SrIn2S4 (Fddd): theory against experiment

Volume. Calculations give 26.29 Å³/atom with r2SCAN meta-GGA, 26.34 Å³/atom with HSE06 hybrid DFT, 26.19 Å³/atom with r2SCANh and 25.72 Å³/atom with r2SCAN+rVV10. Measurements give 25.66 Å³/atom (diffraction).